{"formula": "BaFeSi4O10", "sg": "P4/ncc, #130", "observed": "volume 14.19 Å³/atom (diffraction)", "xc": "revTPSS", "V/N [A^3/atom]": 14.6}
{"formula": "calcium metagermanate perovskite", "sg": "Pnma, #62", "observed": "volume 10.32 Å³/atom (diffraction)", "xc": "PBE0", "V/N [A^3/atom]": 10.3}
{"formula": "zeta-Fe2N-type divanadium carbide", "observed": "V2C (phase not stated): formation enthalpy -147.5 kJ/mol (298 K)", "xc": "rev-vdW-DF2", "E_f [eV/atom]": -0.53}
{"formula": "reedmergnerite (NaSi3BO8)", "observed": "bulk modulus 69.8 GPa (triclinic feldspar, B ordered in T1o, single crystal, 300 K, high-pressure single-crystal X-ray diffraction)", "xc": "RPBE", "bulk modulus [GPa]": 64}
{"formula": "trigonal Te", "sg": "P3121", "case": "on the r2SCAN+rVV10 structure", "observed": "band gap 0.34 eV (bulk)", "xc": "HSE06 with spin-orbit coupling", "calculated energy gap [eV]": 0.38}
{"formula": "copper oxide (Cu4O3)", "sg": "I41/amd, #141", "xc": "RPBE", "E_f [eV/atom]": -0.41}
{"formula": "double perovskite Cs2NaFeCl6", "sg": "Fm-3m", "observed": "ordered moment 3.4 μB (for Fe, 1.5 K, neutron powder diffraction)", "xc": "B3LYP", "spin moment per Fe atom [μ_B]": 4.07}
{"formula": "delafossite copper gallium oxide", "xc": "r2SCAN0", "remark": "the highest polar mode's", "TO phonon wavenumber at the Brillouin zone centre [cm^-1]": 645}
{"formula": "rubidium hexaiodotellurate", "sg": "Fm-3m, #225", "xc": "r2SCAN+D4", "lattice parameter a [Å]": 11.667}
{"formula": "tungsten tetrachloride", "sg": "C2/m, #12", "observed": "a = 11.782, b = 6.475, c = 8.062 Å (single crystal, single-crystal X-ray diffraction, on the paper's own axes)", "xc": "r2SCANh", "lattice parameter a [Å]": 12.227, "lattice parameter b [Å]": 6.449, "c lattice constant [Å]": 8.302, "lattice parameter β [degrees]": 130.70}
{"formula": "hexagonal lutetium manganite", "sg": "P63cm, #185", "xc": "LAK", "remark": "in its own antiferromagnetic order", "net magnetic moment μ [μ_B/atom]": 0.00}
{"formula": "B1 rubidium chloride", "case": "lattice parameters and atomic positions from r2SCAN+rVV10", "observed": "refractive index 1.493 (β, at 589 nm)", "xc": "hybrid DFT (HSE06)", "remark": "on the structure from r²SCAN+rVV10, of the electrons alone, at long wavelengths", "optical refractive index": 1.50, "Δn": 0.000}